## B1 LiH
r²SCAN results
E_f: -0.47 eV/atom
measured: formation enthalpy = -21.7 kcal/mol (298 K, second-law value, Knudsen effusion mass spectrometry)

## NdAlO3 in R-3c
HSE results
lattice contribution to the a-axis thermal conductivity at 300 K (HSE06 + BTE): 5.64 W m⁻¹ K⁻¹
lattice thermal conductivity along the b axis at 300 K from the Boltzmann transport equation with HSE06: 5.64 W m⁻¹ K⁻¹
κL along c at 300 K (HSE06, phonon BTE): 8.61 W m⁻¹ K⁻¹
MFP below which phonons contribute 50% of κ_lat at 300 K (HSE06, BTE): 3.5 nm
κL,avg (300 K, isotopically pure, BTE, HSE06): 6.66 W m⁻¹ K⁻¹
relative weight of the four-phonon channel in the scattering of phonons that carry heat, from HSE06-based Boltzmann transport at 300 K: 13.9 %
measured: thermal conductivity = 7.5 W/(m K) (295 K)